Calculated properties

Q: What does DFT-PBEsol give for ZrTa2Mo6 [#162]?
A: The electronic DOS in a window of about ±0.2 eV centered on the Fermi energy is 0.600 states/eV per atom, the shear modulus (VRH average) is 86.42 GPa, the Young's modulus E in the Hill approximation is 230.7 GPa, the second-order elastic constant C11 is 352.4 GPa, the second-order elastic constant C12 is 164.7 GPa and the second-order elastic constant C13 is 194.3 GPa.

Task: estimate the WC result for IrSn2 [#225].
Answer: electronic DOS in a window of about ±0.2 eV centered on the Fermi energy 0.446 states/eV per atom and average band velocity magnitude at EF 7.519 10⁵ m/s

Task: estimate the WC result for TiMoSi3C5 [#156] (ε_biax = +2% in the (0001) plane).
Answer: electronic DOS in a window of about ±0.2 eV centered on the Fermi energy 0.312 states/eV per atom

Task: estimate the TM result for Mg2NiCu3 [#166].
Answer: electronic DOS in a window of about ±0.2 eV centered on the Fermi energy 0.362 states/eV per atom

Task: estimate the DFT-r2SCAN result for GaAlNAs [#115].
Answer: electronic DOS in a window of about ±0.2 eV centered on the Fermi energy 0.105 states/eV per atom

Q: What does HSEsol+SOC give for Zr4CdGa [#97] (uniaxially strained by +2% along [110], zero transverse strain)?
A: The electronic DOS in a window of about ±0.2 eV centered on the Fermi energy is 0.581 states/eV per atom, the E_strain is 4.809 meV atom⁻¹ and the uniaxial stress (tension positive) is 3.582 GPa.

Task: estimate the mBEEF result for VTaNbIr [#216].
Answer: electronic DOS in a window of about ±0.2 eV centered on the Fermi energy 0.508 states/eV per atom

Q: What does vdW-DF-cx+U give for EuMn2P2 [#164]?
A: The electronic DOS in a window of about ±0.2 eV centered on the Fermi energy is 0.652 states/eV per atom, the spin polarization near the Fermi level is 12.90 % and the maximum local spin moment is 6.651 Bohr magnetons.

Q: What does MS0 give for Mn2B [#140] (ε_biax = +2% in the (100) plane)?
A: The electronic DOS in a window of about ±0.2 eV centered on the Fermi energy is 0.846 states/eV per atom, the E_strain is 11.68 meV atom⁻¹ and the avg. in-plane stress (+ = tension) is 11.63 GPa.

Task: estimate the DFT-PBEsol result for HfZrCS [#160].
Answer: electronic DOS in a window of about ±0.2 eV centered on the Fermi energy 0.098 states/eV per atom, shear modulus (VRH average) 132.6 GPa, Young's modulus E in the Hill approximation 321.1 GPa, second-order elastic constant C11 338.6 GPa, second-order elastic constant C12 89.62 GPa and second-order elastic constant C13 115.2 GPa

Measurements on BaFe2Se4 (I4/m) find an ordered moment of 2.09 μB (for Fe, at 2 K, by neutron diffraction, on a powder).
Q: What does SCAN give for BaFe2Se4 [#87] (remark: not the ground state)?
A: The electronic DOS in a window of about ±0.2 eV centered on the Fermi energy is 0.413 states/eV per atom, the spin polarization near the Fermi level is 96.75 % and the maximum local spin moment is 2.828 Bohr magnetons.

Task: estimate the LAK result for KNaGa2Si2 [#99] (remark: doubtful).
Answer: electronic DOS in a window of about ±0.2 eV centered on the Fermi energy 0.130 states/eV per atom

Q: What does HISS give for LaNi3Cu2 [P6/mmm] (+2.4% biaxial strain in the (0001) plane)?
A: The electronic DOS in a window of about ±0.2 eV centered on the Fermi energy is 0.288 states/eV per atom, the E_strain is 12.12 meV atom⁻¹ and the avg. in-plane stress (+ = tension) is 5.209 GPa.

Task: estimate the DFT-r2SCAN result for TiPtAu [#129].
Answer: electronic DOS in a window of about ±0.2 eV centered on the Fermi energy 0.390 states/eV per atom, directionally averaged bare plasma frequency 3.905 eV, in-plane Drude plasma frequency 4.315 eV, unscreened plasma frequency along c 2.917 eV, bulk resistivity × MFP, directional mean 16.59 10⁻¹⁶ Ω m² and product of resistivity and electron mean free path in the ab plane 14.17 10⁻¹⁶ Ω m²

Task: estimate the DFT-r2SCAN result for Sc3CuGa5 [#189].
Answer: electronic DOS in a window of about ±0.2 eV centered on the Fermi energy 0.420 states/eV per atom

Q: What does rev-vdW-DF2 give for ZrNbC [#189]?
A: The electronic DOS in a window of about ±0.2 eV centered on the Fermi energy is 0.800 states/eV per atom.

Q: What does r2SCAN+SOC give for Ca6InGaO2 [#225]?
A: The electronic DOS in a window of about ±0.2 eV centered on the Fermi energy is 0.658 states/eV per atom.

Task: estimate the DFT-HSE06 result for AlPtS2 [#166].
Answer: electronic DOS in a window of about ±0.2 eV centered on the Fermi energy 0.282 states/eV per atom and average band velocity magnitude at EF 5.553 10⁵ m/s

Task: estimate the DFT-PBEsol result for BaCu4As2 [Cmmm] (+1.2% biaxial strain in the (100) plane).
Answer: electronic DOS in a window of about ±0.2 eV centered on the Fermi energy 0.384 states/eV per atom and avg. in-plane stress (+ = tension) 1.672 GPa

Q: What does LDA (VWN) give for RhAl [#10]?
A: The electronic DOS in a window of about ±0.2 eV centered on the Fermi energy is 0.590 states/eV per atom.

Task: estimate the r2SCAN+D3(BJ) result for MgZr3 [I4/mmm] (-1.5% biaxial strain in the (001) plane) (remark: doubtful: the average over energy may be far from the value at the Fermi level itself, and can even change the other way).
Answer: electronic DOS in a window of about ±0.2 eV centered on the Fermi energy 0.750 states/eV per atom

Task: estimate the DFT-PBEsol result for MoPd3 [#194].
Answer: electronic DOS in a window of about ±0.2 eV centered on the Fermi energy 0.898 states/eV per atom, shear modulus (VRH average) 94.39 GPa, Young's modulus E in the Hill approximation 250.2 GPa, second-order elastic constant C11 386.5 GPa, second-order elastic constant C12 185.1 GPa and second-order elastic constant C13 145.9 GPa

Q: What does LAK give for CuSe [#59]?
A: The electronic DOS in a window of about ±0.2 eV centered on the Fermi energy is 0.448 states/eV per atom.

Task: estimate the DFT-PBEsol result for Pb2VO4 [#139] (constrained to the Ba2VO4 lattice).
Answer: electronic DOS in a window of about ±0.2 eV centered on the Fermi energy 0.443 states/eV per atom, spin polarization near the Fermi level 86.86 % and maximum local spin moment 0.739 Bohr magnetons

Task: estimate the DFT-HSE06 result for IrCuAl4 [#97].
Answer: electronic DOS in a window of about ±0.2 eV centered on the Fermi energy 0.334 states/eV per atom

Q: What does DFT-r2SCAN give for BaAlIn3 [#107]?
A: The electronic DOS in a window of about ±0.2 eV centered on the Fermi energy is 0.236 states/eV per atom, the directionally averaged bare plasma frequency is 3.908 eV, the in-plane Drude plasma frequency is 4.449 eV, the bulk resistivity × MFP, directional mean is 30.86 10⁻¹⁶ Ω m², the product of resistivity and electron mean free path in the ab plane is 24.67 10⁻¹⁶ Ω m² and the c-axis resistivity scaling figure of merit (ρ0λ) is 61.94 10⁻¹⁶ Ω m².

Q: What does r2SCAN+SOC give for SnSi4Ge2C [#6] (ε_biax = -1% in the (001) plane)?
A: The electronic DOS in a window of about ±0.2 eV centered on the Fermi energy is 0.110 states/eV per atom, the E_strain is 2.458 meV atom⁻¹ and the avg. in-plane stress (+ = tension) is -2.013 GPa.

Q: What does HISS give for hcp In [P63/mmc]?
A: The electronic DOS in a window of about ±0.2 eV centered on the Fermi energy is 0.407 states/eV per atom and the average band velocity magnitude at EF is 16.10 10⁵ m/s.

Task: estimate the DFT-r2SCAN result for Cd3SnS2Se2 [#65] (constrained to the Pb3SnS2Se2 lattice).
Answer: electronic DOS in a window of about ±0.2 eV centered on the Fermi energy 0.126 states/eV per atom

Task: estimate the mTASK result for orthorhombic PtSi [#62] (+6.75% [010]/[100] shear strain).
Answer: electronic DOS in a window of about ±0.2 eV centered on the Fermi energy 0.217 states/eV per atom

Task: estimate the PBEsol+SOC result for W3Mo [Cmmm] (on the lattice of W3Cr).
Answer: electronic DOS in a window of about ±0.2 eV centered on the Fermi energy 0.483 states/eV per atom

Task: estimate the DFT-PBEsol result for WCu2 [P6/mmm] (on the lattice of TiCu2).
Answer: electronic DOS in a window of about ±0.2 eV centered on the Fermi energy 0.883 states/eV per atom, in-plane Drude plasma frequency 4.142 eV, bulk resistivity × MFP, directional mean 8.636 10⁻¹⁶ Ω m², product of resistivity and electron mean free path in the ab plane 10.10 10⁻¹⁶ Ω m² and c-axis resistivity scaling figure of merit (ρ0λ) 6.696 10⁻¹⁶ Ω m²